Calculated properties

## orthorhombic Cu₂Tl₂S₃ [#62]
r²SCAN results
calculated VBM–CBM gap: 0.3 eV

## rock-salt MgSe [Fm-3m]
HSE results
calculated VBM–CBM gap: 2.7 eV
lab value: MgSe (zincblende, F-43m): band gap 4.0 eV

## Cd4TeSe3 [I-42m], start: r²SCAN
GW (G0W0 from r2SCAN) results
calculated VBM–CBM gap: 1.6 eV

## triclinic Nb₈TlLi₃O₂₂ [#1]
r2SCANh results
calculated VBM–CBM gap: 3.2 eV

## cubic Cu₂O [#224]
DD-r2SCANH with spin-orbit coupling results
calculated VBM–CBM gap: 1.7 eV
lab value: band gap 2.17 eV (cuprite)

## CdInGeAs3 [Cm]
r2SCAN+rVV10 results
calculated VBM–CBM gap: 0.0 eV

## γ-InSe [#160]
HSE results
calculated VBM–CBM gap: 1.0 eV
lab value: band gap 1.35 eV (at an unstated temperature, from exciton peaks in transmission)

## PbSnTe2 [R-3m]
HSE results
calculated VBM–CBM gap: 0.7 eV

## orthorhombic Ga₂MgSiN₄ [#31]
HSE results
calculated VBM–CBM gap: 4.5 eV

## orthorhombic BiLaSe₃ [#62]
HSE results
calculated VBM–CBM gap: 1.7 eV

## monoclinic Al₂Ag₂Te₃S [#5]
HSE06+D3 results
calculated VBM–CBM gap: 2.2 eV

## cubic CoBiS [#198]
HSE results
calculated VBM–CBM gap: 0.9 eV